Simulation summary

According to LDA+U, clinopyroxene CaFeSi2O6 (ferromagnetic order) has a highest spin magnetic moment among all atomic sites of 3.608 μB. According to GGA-PBEsol, Ca3CoO (Pm-3m) (spiral order, spins rotating in 120° steps) has a highest spin magnetic moment among all atomic sites of 1.270 μB, a total energy relative to the calculation initialised with parallel magnetic moments of 41.94 meV per Co atom and a density of states within about 0.4 eV of the Fermi energy of 1.111 states/eV per atom. At the HSE06 level, VInSbF6 (P3) (spiral order, spins rotating in 120° steps) shows a highest spin magnetic moment among all atomic sites of 2.693 μB and a total energy difference ΔE relative to the FM-initialised state of -0.142 meV per V atom. At the WC level, CaMnF6 (P312) shows a highest spin magnetic moment among all atomic sites of 2.365 μB and a total-energy difference E − E_R-3 of 13.37 meV/atom. According to HSE12, CrSeBr (chromium selenide bromide) (C2/m) (magnetic configuration: parallel) has a highest spin magnetic moment among all atomic sites of 3.123 μB. At the GGA-PBEsol level, Cs2CrF5 (P4/mmm) (on the lattice of Cs2MoF5) shows a highest spin magnetic moment among all atomic sites of 2.781 μB. According to r²SCAN, VAlO3 (P63/mmc) (spins up-down-up-down) has a highest spin magnetic moment among all atomic sites of 1.868 μB and a total energy difference ΔE relative to the FM-initialised state of 0.405 meV per V atom. At the GGA-PBEsol level, La2FeAlO6 (C2/m) (biaxially strained by +2% in the (001) plane) shows a highest spin magnetic moment among all atomic sites of 3.960 μB, an elastic strain energy of 9.170 meV/atom and an average in-plane stress (tensile positive) of 6.488 GPa. According to r²SCAN, RbCrSe2O8 (P-3) (↑↑↓ spin order) has a highest spin magnetic moment among all atomic sites of 2.828 μB and an energy relative to the ferromagnetically initialized state of -0.538 meV per Cr atom. According to HSE06, PuF3 (plutonium trifluoride) (P63/mmc) (uniaxially strained by +2.4% along [11-20]) has a highest spin magnetic moment among all atomic sites of 4.451 μB. According to HISS, PuSi (plutonium monosilicide) (F-43m) (remark: not the ground state) has a highest spin magnetic moment among all atomic sites of 4.157 μB and a total-energy difference E − E_Pnma of 1773 meV/atom. At the GGA-PBEsol level, CrPtF6 (P-1) (spins alternating (010) planes) shows a highest spin magnetic moment among all atomic sites of 2.240 μB and an E − E(FM start) of 16.80 meV per Cr atom. At the HSE06 level, Cu2MnSiS3Se (Cm) (at 5 GPa) shows a highest spin magnetic moment among all atomic sites of 4.440 μB. At the PBE+U level, Y2NiO4 (Cmce) shows a highest spin magnetic moment among all atomic sites of 1.720 μB. According to r2SCAN+rVV10, MnSn2O2Cl2 (C2/m) (spins up-up-down) has a highest spin magnetic moment among all atomic sites of 4.487 μB and an energy difference ΔE with respect to the FM-initialised solution of -8.274 meV per Mn atom. At the HSE06 level, rhombohedral europium oxyfluoride shows a highest spin magnetic moment among all atomic sites of 5.905 μB. At the HSE06 level, Mn2GeBr6 (P-31m) (ordered P-31m structure with 67% unlike-atom pairs) shows a highest spin magnetic moment among all atomic sites of 4.561 μB. According to HSE06, PuO (R-3m) (remark: doubtful: the cells may be in different spin or electronic states, so their differences needn't come from the stated change) has a highest spin magnetic moment among all atomic sites of 4.410 μB. At the HISS level, RbNaIrF6 (P312) shows a highest spin magnetic moment among all atomic sites of 0.659 μB. According to HSE06, Pd6MnNiS8 (P2/m) has a highest spin magnetic moment among all atomic sites of 4.325 μB. At the HSE06 level, CoHgF2 (R-3m) (magnetic configuration: parallel) shows a highest spin magnetic moment among all atomic sites of 2.680 μB. At the HSE06 level, Mg3MnO4 (Cmmm) (remark: not the ground state) shows a highest spin magnetic moment among all atomic sites of 4.401 μB. According to rSCAN, BiFeO3 (bismuth ferrite) (P4mm) has a highest spin magnetic moment among all atomic sites of 3.902 μB. Measurements on BiFeO3 (R3c) find an ordered moment of 3.8 μB (for Fe, approximate). At the SCAN level, cubic thallium manganese chloride shows a highest spin magnetic moment among all atomic sites of 4.454 μB. Experimentally, TlMnCl3 (phase not stated) has an ordered moment of 4.7 μB (for Mn, 4.2 K, neutron diffraction). According to PBEsol+SOC, Mg2MnBr6 (R-3) has a highest spin magnetic moment among all atomic sites of 4.398 μB and a largest orbital moment magnitude on any atom of 0.011 μB. According to GGA-PBEsol, FeBi2F8 (C2/m) (biaxially strained by +1% in the (001) plane) has a highest spin magnetic moment among all atomic sites of 3.432 μB, an elastic strain energy of 0.925 meV/atom and an average in-plane stress (tensile positive) of 1.002 GPa. At the PBEsol+SOC level, CuP2CrSe6 (C2) shows a highest spin magnetic moment among all atomic sites of 2.902 μB and a largest orbital moment magnitude on any atom of 0.008 μB. According to TASK, KFeSe2 (C2/c) (biaxially strained by -0.75% in the (001) plane) has a highest spin magnetic moment among all atomic sites of 3.567 μB. When unstrained KFeSe2 (C2/c) is measured, the ordered moment is 3 μB (powder, for Fe, neutron diffraction). At the HISS level, Ti2MnPd2CoAl2 (P-4m2) (remark: doubtful) shows a highest spin magnetic moment among all atomic sites of 1.843 μB. According to HSE06, LiSc2OsO6 (P21/c) (+0.5% biaxial strain in the (001) plane) has a highest spin magnetic moment among all atomic sites of 2.201 μB. At the LDA+U level, ilmenite-type nickel titanate (remark: not the ground state) shows a highest spin magnetic moment among all atomic sites of 1.710 μB. When NiTiO3 (R-3) is measured, the ordered moment is 2.25 μB (ilmenite, for Ni). According to HSE06, Mn3Si2Te6 (manganese silicon telluride) (P-31c) (at 4.5 GPa) (remark: not the ground state) has a highest spin magnetic moment among all atomic sites of 4.220 μB. Experimentally, Mn3Si2Te6 (P-31c) at ambient pressure has an ordered moment of 4.55 μB (for Mn, neutron diffraction).